Calculated properties

L12 FeNi3 in Pm-3m | PBE | density: 8.662 g/cm³ | mean distance to the nearest neighbour: 2.505 Å | lattice constant a: 3.543 Å | mean distance from the Fe site to its 12 nearest neighbours: 2.505 Å; vs experiment: a = 3.552 Å (ordered Cu3Au type)
galena (PbS) in Fm3̄m, No. 225 | PBEsol | density: 7.727 g/cm³ | mean distance to the nearest neighbour: 2.951 Å | lattice constant a: 5.903 Å | mean distance from the S site to its 6 nearest neighbours: 2.951 Å; vs experiment: density 7.6 g/cm³ (cubic, 298 K), a = 5.93 Å (powder X-ray diffraction)
InS in F4̄3m, No. 216, pressurized to 1.5 GPa | PBE+D3(BJ) | density: 4.194 g/cm³ | mean distance to the nearest neighbour: 2.663 Å | shortest distance from In to another atom: 2.663 Å; vs experiment: InS (Pnnm) at ambient pressure: density 5.18 g/cm³
SiGe in Amm2, No. 38 | PBE | density: 3.804 g/cm³ | mean distance to the nearest neighbour: 2.414 Å | lattice constant a: 3.962 Å | lattice constant b: 7.923 Å | lattice constant c: 11.20 Å | mean distance from the Ge site to its 4 nearest neighbours: 2.439 Å
SrAl₂NbO₆ in P3̄m1, No. 164 | PBE | density: 4.558 g/cm³ | mean distance to the nearest neighbour: 1.929 Å | lattice constant a: 3.465 Å | lattice constant c: 11.58 Å | mean distance from the Nb site to its 8 nearest neighbours: 2.175 Å
Zr6VTe2 in P-62m | PBEsol | density: 7.544 g/cm³ | mean distance to the nearest neighbour: 2.816 Å | lattice constant a: 7.726 Å | lattice constant c: 3.634 Å | mean distance from the V site to its 6 nearest neighbours: 2.622 Å
WAsO₄ in I4₁/a, No. 88 | PBEsol | density: 8.041 g/cm³ | mean distance to the nearest neighbour: 1.926 Å | lattice constant a: 5.030 Å | lattice constant c: 10.54 Å | mean distance from the As site to its 8 nearest neighbours: 2.262 Å
InGaSb2 in R-3m | PBE | density: 6.664 g/cm³ | mean distance to the nearest neighbour: 2.945 Å | lattice constant a: 4.189 Å | lattice constant c: 21.05 Å | mean distance from the Sb site to its 6 nearest neighbours: 2.991 Å